Calculated properties

According to DFT-PBEsol, tetragonal MnPtAg2 (space group #123) (external pressure of 2.5 GPa) has a magnetic moment per atom of 1.18 μB per atom.
At the DFT-r2SCAN level, L21 CrNi2Al shows a magnetic moment per atom of 1.07 μB per atom.
According to DFT-r2SCAN, inverse Heusler Fe2CoSi has a magnetic moment per atom of 1.31 μB per atom. As measured, it has a saturation moment per atom of 1.248 μB (inverse Heusler Xa (Hg2CuTi type)).
At the HISS level, Ag3Mn3VS8 (space group R-3m) (-0.75% biaxial strain in the (0001) plane) shows a magnetic moment per atom of 0.87 μB per atom.
At the rSCAN level, monoclinic Sr2CuN2O8 (space group #12) shows a magnetic moment per atom of 0.08 μB per atom.
According to DFT-PBEsol, tetragonal Fe3Ni5 (space group #123) has a magnetic moment per atom of 1.32 μB per atom.
At the r²SCAN+rVV10 level, monoclinic MnSbS2Br (space group #12) (-1% (001) biaxial strain) shows a magnetic moment per atom of 1.00 μB per atom.
According to DFT-HSE06, PuPt2Si2 (space group P4/nmm) (+1.5% biaxial strain in the (001) plane) (remark: not the ground state) has a magnetic moment per atom of 1.09 μB per atom.